Calculated properties

anti-rutile Ti2N ((001) plane strained biaxially by +3.6%, remaining dimensions unchanged) was studied in PBEsol, where its average nearest-neighbor distance ⟨dNN⟩ equals 2.079 Å, its shortest Ti–X distance (X in the first shell) equals 2.079 Å and its maximum distance from Ti to its first-shell neighbors equals 2.153 Å. ZrVC2 [P4/mmm] was studied in PW91, where its mean density of states in a window of roughly ±0.2 eV centred on EF equals 0.473 states/eV per atom and its Fermi velocity averaged over the Fermi surface equals 4.030 10⁵ m/s. Within PET-OMAD-S (machine-learned potential), GaAl3N4 (gallium aluminum nitride) [P-4m2, No. 115] (remark: without LO-TO splitting) is found to have a maximum zone-center phonon frequency (no LO-TO splitting) of 803 cm-1. Within PBEsol, Be [P63/mmc, No. 194] (-1.2% [0001] uniaxial strain) is found to have a V/N of 7.7 Å^3/atom. Experimentally, unstrained Be (P63/mmc) has a volume of 8.11 Å³/atom (diffraction). Within r2SCAN, CsAu intermetallic [Pm-3m, No. 221] is found to have a compression modulus of 14 GPa. rock-salt MgSe [Fm-3m, No. 225] was studied in PBEsol, where its V/N equals 20.2 Å^3/atom. Within r2SCAN, TiAgGa2 intermetallic [P3m1, No. 156] (remark: doubtful) is found to have a Fermi velocity averaged over the Fermi surface of 2.485 10⁵ m/s. MgZn3S4 [I-42m] was studied in PET-MAD-S 1.6 (machine-learned potential), where its V/N equals 20.3 Å^3/atom.